{"formula": "TiOBr", "sg": "Pmmn", "case": "Se substituting for Br, 1 in 8", "xc": "r2SCAN meta-GGA", "average DOS within approximately ±0.4 eV of the Fermi level [states/eV per atom]": 0.603}
{"formula": "Ca8RhAg2", "sg": "C2/m", "xc": "PET-OMat-S (machine-learned potential)", "B0 [GPa]": 26}
{"formula": "Ta2NbC3(10-10)", "sg": "P-3m1", "case": "film thickness 8.2 Å", "xc": "optB88-vdW", "average DOS within approximately ±0.2 eV of the Fermi level [states/eV per atom]": 0.353}
{"formula": "Ti6C2O(001)", "sg": "P42/mnm", "case": "film thickness 18.3 Å", "xc": "r2SCAN meta-GGA", "workfunction [eV]": 3.15}
{"formula": "Pd3Au4(010)", "sg": "Immm", "case": "film thickness 7.9 Å", "xc": "EAM (force field)", "γ_surf [J m⁻²]": 1.28}
{"formula": "SnGeO2", "sg": "Pc", "xc": "rev-vdW-DF2", "formation energy per atom [eV per atom]": -1.39}
{"formula": "Sn3GeO8", "sg": "C222", "case": "point defect In_Sn (site 2 of 2), 1 in every 9 substituted", "xc": "AM05", "total spin moment per cell [μ_B]": 0.998, "maximum local spin moment [μ_B]": 0.100}
{"formula": "InGaAs2(100)", "sg": "P-4m2", "case": "film thickness 6.2 Å", "xc": "HISS", "electron affinity χ [eV]": 4.50}
{"formula": "MgPt2Ga", "sg": "P63/mmc", "case": "neutral Ga vacancy, 32-atom cell, from the pure elements", "xc": "PET-OMAD-S (machine-learned potential)", "ΔEf [eV]": 2.73}
{"formula": "CaMoO4", "sg": "P4/nbm", "measured": "CaMoO4 (I41/a): volume 12.98 Å³/atom (diffraction)", "xc": "DFT (PBEsol)", "mean atomic volume [Å³/atom]": 12.5}
{"formula": "Al2C", "sg": "P-3m1", "case": "Cd substituting for Al, 1 in 18", "xc": "r²SCAN+rVV10", "average DOS within approximately ±0.4 eV of the Fermi level [states/eV per atom]": 0.170}
{"formula": "InGa2P2Sb(010)", "sg": "Cm", "case": "film thickness 8.2 Å", "xc": "r²SCAN+D4+SOC", "remark": "doubtful: it includes the strain energy of another functional's geometry", "γ_surf [J m⁻²]": 0.75}
{"formula": "Ta2W5", "sg": "C2/m", "xc": "r2SCAN meta-GGA", "average DOS within approximately ±0.4 eV of the Fermi level [states/eV per atom]": 0.408}
{"formula": "Cu2ZnGeTe4", "sg": "I-42m", "case": "Re substituting for Ge, 1 in 5", "xc": "DFT-LDA", "remark": "doubtful: it includes the strain energy of another functional's geometry", "substitutional energy [eV]": 2.68}
{"formula": "Sc2MnRh3", "sg": "P-3m1", "xc": "r2SCAN meta-GGA", "remark": "without LO-TO splitting", "maximum zone-center phonon frequency (no LO-TO splitting) [cm-1]": 259}
{"formula": "La2AuGa7", "sg": "P-4m2", "case": "neutral Ga-on-La antisite, 30-atom cell, from the pure elements", "xc": "r²SCAN+SOC", "remark": "doubtful: it includes the strain energy of another functional's geometry", "ΔEf [eV]": 3.84}
{"formula": "YPtAs", "sg": "P63/mmc", "case": "point defect Hf_Y (site 1 of 2), 1 in every 12 substituted", "xc": "HSE12s", "average DOS within approximately ±0.4 eV of the Fermi level [states/eV per atom]": 0.228}
{"formula": "SrPtGa3", "sg": "I4mm", "xc": "r²SCAN+SOC", "remark": "doubtful: it includes the strain energy of another functional's geometry", "formation energy per atom [eV per atom]": -0.73}
{"formula": "ScTiRh", "sg": "P4/nmm", "case": "point defect Fe_Rh, 1 in every 8 substituted", "xc": "HISS", "average DOS within approximately ±0.4 eV of the Fermi level [states/eV per atom]": 0.418}
{"formula": "TiC2O6", "sg": "P21/c", "xc": "DFT (PBEsol)", "B0 [GPa]": 30}
{"formula": "Fe4GaAl5(110)", "sg": "P4/mmm", "case": "film thickness 8.2 Å", "xc": "HSE12", "remark": "doubtful", "workfunction [eV]": 4.30}
{"formula": "CoPd2Se4", "sg": "C2/m", "xc": "PET-OMat-S (machine-learned potential)", "formation energy per atom [eV per atom]": -0.27}
{"formula": "CaSn2S3", "sg": "I4/mmm", "xc": "DFT (PBEsol)", "formation energy per atom [eV per atom]": -1.04}
{"formula": "NpFe2Si2", "sg": "I4/mmm", "xc": "DFT-LDA", "average DOS within approximately ±0.4 eV of the Fermi level [states/eV per atom]": 1.804, "degree of spin polarisation around EF [%]": 62.69, "maximum local spin moment [μ_B]": 3.014}
{"formula": "V3Co13", "sg": "Amm2", "case": "point defect H_i×, 32-atom supercell", "xc": "WC", "remark": "doubtful: the average over energy may be far from the value at the Fermi level itself, and can even change the other way", "degree of spin polarisation around EF [%]": -24.44}
{"formula": "Pt2Al3", "sg": "C2/m", "xc": "HSE06 hybrid DFT", "theoretical E_gap [eV]": 0.00}
{"formula": "RbK4F5", "case": "(110)-oriented slab, slab thickness ca. 11 Å, Miller indices {321} in the underlying cubic lattice, Na substitution at the outermost K positions", "xc": "HISS", "IP [eV]": 8.09}
{"formula": "YRhF6", "sg": "R-3", "case": "Pb substituting for Rh, 1 in 4", "xc": "r2SCAN meta-GGA", "total spin moment per cell [μ_B]": 1, "maximum local spin moment [μ_B]": 0.256}
{"formula": "Ga8PAs4Sb3", "sg": "R3m", "case": "point defect V_Ga× (site 7 of 8), 48-atom cell, μi = μi(pure element)", "xc": "DFT (PBEsol)", "remark": "doubtful", "ΔEf [eV]": 3.30}
{"formula": "Pb4SnS3Se2", "sg": "Imm2", "xc": "r2SCAN meta-GGA", "remark": "doubtful", "directionally averaged hole effective mass (harmonic mean) [mₑ]": 0.117}
{"formula": "L12 NbRu3", "sg": "Pm-3m", "case": "point defect Al_Nb, 12.5% Al-doped", "xc": "r²SCAN+SOC", "average DOS within approximately ±0.4 eV of the Fermi level [states/eV per atom]": 1.080}
{"formula": "mercury selenide", "sg": "Pmmn", "measured": "HgSe (F-43m): volume 28.15 Å³/atom (diffraction)", "xc": "Stillinger-Weber (force field)", "mean atomic volume [Å³/atom]": 32.3}